Compound; Symmetry; Case; Functional; Remark; Result; measured
cubic germanium monotelluride (100) surface; -; 6.0 Å slab; PBEsol; -; surface energy 0.19 J/m²; -
InAl2GaSe6; Cm, No. 8; two-dimensional crystal, 1-layer slab; PET-OMAD-S+D3(BJ) (machine-learned potential); -; cleavage energy 0.63 J/m²; -
SnSiC2; R3m, No. 160; -; PBEsol; -; energy of formation 0.39 eV per atom; -
2H-aluminium phosphide (10-10) surface; -; 13.4 Å slab; LDA; -; surface energy 0.98 J/m²; -
strontium hydride bromide; P4/nmm, No. 129; -; WC; -; volume 21.0 Å³ per atom; volume 21.99 Å³/atom (diffraction)
GeNiSi (110) surface; F-43m, No. 216; 4.0 Å slab; PBEsol; -; density of states within about 0.2 eV of the Fermi level 0.438 states/eV per atom; -
zinc-blende SiGe (110) surface; -; film thickness: 7.8 Å, termination: H; PBE; -; surface energy relative to the bulk and H2 molecules 0.233 J/m²; -
Au2AgSn (11-20) surface; P-6m2, No. 187; 6.2 Å slab; LDA; -; calculated band gap 0.00 eV; -
SiGe5N8; Pm, No. 6; V_{Ge}^{×} (site 3 of 5), 28-atom supercell, elemental reference states; MACE-MPA-0+D3(BJ) (machine-learned potential); -; defect formation energy 9.13 eV; -
Cd3CoSe2S2; Amm2, No. 38; -; PBE; -; net moment 0.38 μB per atom; -
Ga3AlP3Sb; Pmm2, No. 25; -; PET-OMat-S (machine-learned potential); -; energy of formation -0.36 eV per atom; -
YVRu2 (110) surface; P4/mmm, No. 123; 4.4 Å slab; PBE; -; work function 3.67 eV; -
manganese antimonide; -; (10-10) surface slab, around 10 angstroms thick, outermost antimony swapped out for bismuth; WC; -; "density of states within about 0.2 eV of the Fermi level 0.647 states/eV per atom; spin polarisation near the Fermi level 7.53 %; largest spin moment on one atom 3.279 μB"; -
GeSb2S2Te2; R3m; sheet, 2 layers; LDA; doubtful; electron affinity 5.11 eV; -
Pt3Pd2Ni3Si4; Pm, No. 6; Pt_{Ni}^{×} (4-fold site), 24-atom simulation cell; PBE; -; density of states within about 0.4 eV of the Fermi level 0.209 states/eV per atom; -
titanium (110) surface; Fm-3m, No. 225; 7.2 Å slab; PW91; -; work function 3.35 eV; Ti (phase not stated): work function 4.16 eV (thermal work function, thermionic)